First-principles data

In experiments on AlN (P63mc), the volume is 10.43 Å³/atom (diffraction). When wurtzite AlN [P63mc] is calculated with MACE-MPA-0 (machine-learned potential), the average volume per atom is 11 Å3/atom. When SnInLi2 [Fm-3m] is calculated with r²SCAN, the average volume per atom is 19 Å3/atom. We ran SCAN on SnGe [P-3m1] and found that its average volume per atom is 29 Å3/atom. When RuCoAl2 [I4/mmm] (-1% uniaxial strain along [100]) is calculated with PW91, the average volume per atom is 13 Å3/atom. When unstrained SnTl2Cl6 (Fm-3m) is measured, the volume is 27.53 Å³/atom (diffraction). When SnTl2Cl6 [Fm-3m] ((001) biaxial strain, ε = -3.6%) is calculated with LDA, the average volume per atom is 23 Å3/atom. We ran GGA-PBE on Mo2W [Fmmm] (+1% strain applied along the [010] axis) and found that its average volume per atom is 16 Å3/atom. We ran MACE-MPA-0 (machine-learned potential) on Ti2SnBa3O9 [P4/mmm] (pressurized to 16 GPa) and found that its average volume per atom is 13 Å3/atom. Measurements on InAg3 (Pm-3m) find a volume of 17.79 Å³/atom (diffraction). When L12 InAg3 is calculated with SevenNet-0 (machine-learned potential), the average volume per atom is 19 Å3/atom. When HgCd5Te6 [C2/m] (pressurized to 2 GPa) is calculated with GGA-PBE, the average volume per atom is 28 Å3/atom. When In3Ga2AlN6 [P3m1] (+0.5% uniaxial strain along [0001]) is calculated with PET-MAD-S 1.6+D3(BJ) (machine-learned potential), the average volume per atom is 13 Å3/atom. When GeSi3O8 [P2/m] is calculated with rigid-ion Morse (force field), the average volume per atom is 9 Å3/atom. We ran GGA-PBEsol on WTa3C2 [P-3m1] (P-3m1-ordered, unlike-pair fraction 12%) and found that its average volume per atom is 13 Å3/atom. Measurements on Ta5Si3 (I4/mcm) find a volume of 15.76 Å³/atom (diffraction). We ran PET-OMAD-S (machine-learned potential) on tetragonal Ta5Si3 and found that its average volume per atom is 16 Å3/atom. When IrPt3Ge2Si2 [Pm] is calculated with GGA-PBEsol, the average volume per atom is 15 Å3/atom. When RbI (Fm-3m) is measured, the volume is 49.47 Å³/atom (diffraction). We ran GGA-PBE on rock-salt RbI [Fm-3m] and found that its average volume per atom is 53 Å3/atom. We ran GFN1-xTB (tight binding) on GeSi2 [P-3m1] and found that its average volume per atom is 23 Å3/atom.